{"formula": "NaTlPtSe2", "sg": "Cmc21, no. 36", "xc": "HSE06 hybrid DFT", "volume per atom [Å³/atom]": 25.3}
{"formula": "Na3VSeS3", "sg": "Cmc21, no. 36", "xc": "r2SCAN+rVV10", "ρ_calc [g/cm3]": 2.77, "energy above the convex hull of competing phases [meV atom⁻¹]": 17, "crystal binding energy relative to isolated atoms [eV/atom]": 3.72}
{"formula": "CaBeI4", "sg": "Pmn21, no. 31", "xc": "r2SCAN+rVV10", "ρ_calc [g/cm3]": 4.21, "energy above the convex hull of competing phases [meV atom⁻¹]": 78, "crystal binding energy relative to isolated atoms [eV/atom]": 3.16}
{"formula": "In3Se4", "sg": "P-3m1, no. 164", "xc": "r2SCAN+rVV10", "enthalpy of formation [eV/atom]": -0.59}
{"formula": "NaGe3TaO9", "sg": "P-6c2, no. 188", "xc": "r2SCAN+rVV10", "enthalpy of formation [eV/atom]": -2.17}
{"formula": "CaCl2", "sg": "P4/nmm, no. 129", "case": "NM calculation", "xc": "r2SCAN+rVV10", "ρ_calc [g/cm3]": 2.59, "crystal binding energy relative to isolated atoms [eV/atom]": 4.32, "experimental value": "CaCl2 (Pnnm): density = 2.15 g/cm³ (given as specific gravity), cohesive energy = 290.7 kcal/mol"}
{"formula": "CrTh2N3", "sg": "Immm, no. 71", "xc": "r2SCAN+rVV10", "volume per atom [Å³/atom]": 14.5}
{"formula": "K2Na2BeP2", "sg": "R-3m, no. 166", "xc": "r2SCAN+rVV10", "volume per atom [Å³/atom]": 27.6}
{"formula": "SnP2S6", "sg": "R3", "xc": "HSE06+D3", "calculated band gap Eg [eV]": 2.30, "experimental value": "band gap = 2.3 eV (layered rhombohedral R3, single crystal, UV-Vis-NIR transmission)"}
{"formula": "K2PdS2", "sg": "Immm, no. 71", "xc": "HSE06 hybrid DFT", "volume per atom [Å³/atom]": 24.4}
{"formula": "Ti3NbCN3", "sg": "R3m, no. 160", "xc": "DFT (PBEsol)", "thermal pressure coefficient at 300 K (PBEsol) [MPa/K]": 6.17}
{"formula": "GeS", "sg": "Imm2", "xc": "an independent-particle absorption spectrum (r2SCAN+D4, shifted to HSE06's gap)", "remark": "by direct transitions alone, 1.18 eV above the indirect gap", "E(α = 1 μm⁻¹) [eV]": 2.45}
{"formula": "NiPdCu2", "sg": "Fm-3m, no. 225", "xc": "r2SCAN meta-GGA", "remark": "the magnetic order is undecided", "maximum magnetic moment on an individual atom [μ_B]": 0.46, "net magnetization [T]": 0.00, "magnitude of the spin polarisation P at the Fermi energy [%]": 0.0, "min(E_non-FM) − EFM [meV per magnetic atom]": -2.5}
{"formula": "LaO(IO3)", "sg": "Pca21, no. 29", "xc": "r2SCAN+D4", "min. optical phonon freq. (Γ point) [cm^-1]": 59, "highest zone-centre phonon wavenumber with the longitudinal-optical (LO) correction [cm^-1]": 813, "smallest principal static dielectric constant": 11.37}
{"formula": "KTlC4", "sg": "Immm, no. 71", "xc": "r2SCAN+rVV10", "volume per atom [Å³/atom]": 19.7}
{"formula": "CaAgAsO4", "sg": "Cmcm, no. 63", "xc": "DD-r2SCANH with spin-orbit coupling", "calculated band gap Eg [eV]": 4.50}
{"formula": "Re2PtC", "sg": "P-6m2, no. 187", "xc": "r2SCAN meta-GGA", "TDDFT absorption depth at 30.4 nm [nm]": 19.9, "TDDFT absorption depth at 58.4 nm [nm]": 4.1, "TD-DFT reflectivity R at λ = 30.4 nm [%]": 1.11, "TD-DFT reflectivity R at λ = 58.4 nm [%]": 34.9}
{"formula": "In2HSe3Cl", "sg": "Cm, no. 8", "xc": "r2SCAN+rVV10", "calculated band gap Eg [eV]": 1.23}
{"formula": "MgAlAsTe", "sg": "P3m1", "xc": "r2SCAN+rVV10", "enthalpy of formation [eV/atom]": -0.63}
{"formula": "Cs3RbAgI3", "sg": "R-3m, no. 166", "xc": "HSE06 hybrid DFT", "calculated min. direct gap [eV]": 2.54}
{"formula": "TlBF4", "sg": "I41/amd, no. 141", "xc": "HSE06 hybrid DFT", "enthalpy of formation [eV/atom]": -2.77}
{"formula": "Li4Pd2HF", "sg": "P-6m2", "xc": "phonons alone in r2SCAN, at 300 K", "mean free path of conduction electrons at 300 K with the r2SCAN meta-GGA [nm]": 34.6}
{"formula": "Th2Pd3Ge4", "sg": "Amm2, no. 38", "xc": "r2SCAN meta-GGA", "ρ_calc [g/cm3]": 10.12, "energy above the convex hull of competing phases [meV atom⁻¹]": 14, "crystal binding energy relative to isolated atoms [eV/atom]": 5.21, "N(EF) [per eV per atom]": 0.42}
{"formula": "RbAg2TaSe4", "sg": "Ama2, no. 40", "case": "element: Rb", "xc": "r2SCAN+rVV10, harmonic", "r2SCAN frequency of the lowest optical mode at Γ (negative values denote imaginary frequencies) [cm^-1]": 23, "maximum Γ-point phonon frequency ω_max (r²SCAN, no non-analytic term correction) [cm^-1]": 280, "lowest cell-doubling phonon frequency (r2SCAN, negative if imaginary) [cm^-1]": -18, "max. imag. phonon freq. (r2SCAN, listed as negative, 0 if none) [cm^-1]": -18, "highest frequency in the r²SCAN phonon dispersion [cm^-1]": 285}
{"formula": "AcAl2H", "sg": "P3m1, no. 156", "case": "temperature: 300, bands: hse06, carriers: holes, doping: 19", "xc": "perturbation theory (r2SCAN)", "electronic relative permittivity εel provided to AMSET": 36.4}
{"formula": "CaNiSi2", "sg": "Cmcm, no. 63", "xc": "r2SCAN meta-GGA", "bandwidth of hyperbolic dispersion [eV]": 0.00, "chroma in the L*a*b* color space": 3, "L*": 69, "a* (redness/greenness)": 2, "colour coordinate b*": 3, "smallest principal plasma frequency ħω_p [eV]": 4.09}
{"formula": "Hg4(BF4)F", "sg": "Cm, no. 8", "xc": "optB86b-vdW", "enthalpy of formation [eV/atom]": -1.67}
{"formula": "(NO)(BF4)", "sg": "Cm, no. 8", "xc": "optB86b-vdW", "enthalpy of formation [eV/atom]": -1.97}
{"formula": "Hf3Mo3SiAs2", "sg": "P-62m, no. 189", "xc": "r2SCAN meta-GGA", "ρ_calc [g/cm3]": 11.12, "energy above the convex hull of competing phases [meV atom⁻¹]": -17, "crystal binding energy relative to isolated atoms [eV/atom]": 5.93, "N(EF) [per eV per atom]": 0.51}
{"formula": "Pt2AlSn2", "sg": "P-4m2, no. 115", "case": "wavelength: 633, thickness: 10", "xc": "PBEsol, from the optical spectrum", "Drude plasma frequency [eV]": 6.01}
{"formula": "Ti2SiC MAX phase", "case": "wavelength: 532, thickness: 10", "xc": "DFT (PBEsol)", "chroma in the L*a*b* color space": 1, "solar absorptivity of a planar surface [%]": 47, "daylight transmittance at a film thickness of 10 nm [%]": 24, "bandwidth of hyperbolic dispersion [eV]": 0.00, "reflectivity difference ΔR between polarisations at λ = 532 nm [points]": 10}
{"formula": "SiP2O7", "sg": "P63/m, no. 176", "xc": "r2SCAN, of the electrons alone, at long wavelengths", "refractive index": 1.584, "optical anisotropy Δn": 0.001}